Computed values

ScAl3O6 (R3) by MACE-MPA-0 (machine-learned potential) (remark: without LO-TO splitting) => highest zone-center phonon frequency 704 cm⁻¹
orthorhombic CoPdPt2Ni4 (Pmmm) by SevenNet-l3i5 (machine-learned potential) (remark: without LO-TO splitting) => highest zone-center phonon frequency 260 cm⁻¹
Ba2PbHf3O9 (P4/mmm) by MACE-MPA-0 (machine-learned potential) (remark: without LO-TO splitting) => highest zone-center phonon frequency 737 cm⁻¹
alpha-nickel sulphide (P63/mmc), +1.2% biaxial strain in the (0001) plane by LDA (remark: without LO-TO splitting) => highest zone-center phonon frequency 306 cm⁻¹ [measured: unstrained NiS (R3m): highest zone-centre phonon = 370 cm⁻¹ (Raman)]